* AlInN2 [Pna21]: DFT-LDA m_h* (harmonic average over directions) 0.529 m₀
* TiSi2O6 [C2], -2.4% axial strain in the [010] direction: MACE-MPA-0 (machine-learned potential) strain energy 1.862 meV/atom, uniaxial stress (+ tensile, − compressive) -1.662 GPa
* Zn2Mg2S3Se [P3m1]: PET-OMat-S (machine-learned potential) (remark: without LO-TO splitting) highest-frequency Γ mode without LO–TO splitting 385 cm^-1
* K2BiAsSnS6 [P3]: MS2 (remark: doubtful: it includes the strain energy of another functional's geometry) formation enthalpy -0.7 eV per atom
* NiAgPCl [R3m]: r²SCAN average band velocity magnitude at E_F 2.283 10⁵ m/s
* 3R-MoS2 [R3m], +1.2% uniaxial strain along [11-20]: PBE+D3(BJ) (remark: without LO-TO splitting) highest-frequency Γ mode without LO–TO splitting 461 cm^-1 [lab value: unstrained MoS2 (P63/mmc): highest zone-centre phonon 470 cm⁻¹ (300 K, infrared reflectivity)]
* CoTiAl [I4mm]: MACE-MPA-0 (machine-learned potential) volume per atom 14 Å^3/atom
* Hg3Sb [Pmm2], in the Ag3Sb lattice: PET-OMat-S (machine-learned potential) (remark: without LO-TO splitting) highest-frequency Γ mode without LO–TO splitting 162 cm^-1